DFT results

| compound | symmetry | measured | method | result |
|---|---|---|---|---|
| manganese uranium oxide MnU₂O₆ | #136 | - | r²SCAN+U, quasi-harmonic to first order | mean linear thermal expansion at 300 K by r2SCAN+U 4.9 10⁻⁶/K; mean linear thermal expansion from 300 to 1000 K by r2SCAN+U 5.8 10⁻⁶/K; mean Grüneisen parameter at 300 K by r2SCAN+U 0.79 |
| Cs2NaMoF6 | Fm-3m | - | r²SCAN+U, quasi-harmonic to first order | mean linear thermal expansion at 300 K by r2SCAN+U 28.6 10⁻⁶/K; mean Grüneisen parameter at 300 K by r2SCAN+U 1.59 |
| sodium nickel indium fluoride NaNiInF₆ | #149 | - | r²SCAN+U, quasi-harmonic to first order | mean linear thermal expansion at 300 K by r2SCAN+U 21.3 10⁻⁶/K; mean Grüneisen parameter at 300 K by r2SCAN+U 0.87; thermal pressure coefficient at 300 K by r2SCAN+U 2.27 MPa/K; thermal expansion along a at 300 K by r2SCAN+U 7.6 10⁻⁶/K; thermal expansion along b at 300 K by r2SCAN+U 7.6 10⁻⁶/K; thermal expansion along c at 300 K by r2SCAN+U 48.7 10⁻⁶/K |
| Mn3Al8O18 | R-3 | - | r²SCAN+U, quasi-harmonic to first order | mean linear thermal expansion at 300 K by r2SCAN+U 5.6 10⁻⁶/K; mean linear thermal expansion from 300 to 1000 K by r2SCAN+U 7.6 10⁻⁶/K; mean Grüneisen parameter at 300 K by r2SCAN+U 1.30; thermal pressure coefficient at 300 K by r2SCAN+U 4.04 MPa/K |
| NaNiBO₃ | #198 | - | r²SCAN+U, quasi-harmonic to first order | mean linear thermal expansion at 300 K by r2SCAN+U 19.1 10⁻⁶/K; mean Grüneisen parameter at 300 K by r2SCAN+U 1.41; thermal pressure coefficient at 300 K by r2SCAN+U 3.63 MPa/K |
| LT-LiCoO₂ | - | LiCoO2 (R-3m): linear thermal expansion coefficient 13 10⁻⁶/K (polycrystal, 95% dense, 323 to 673 K, dilatometry) | r²SCAN+U, quasi-harmonic to first order | mean linear thermal expansion at 300 K by r2SCAN+U 9.9 10⁻⁶/K; mean linear thermal expansion from 300 to 1000 K by r2SCAN+U 12.3 10⁻⁶/K; mean Grüneisen parameter at 300 K by r2SCAN+U 1.38; thermal pressure coefficient at 300 K by r2SCAN+U 4.99 MPa/K |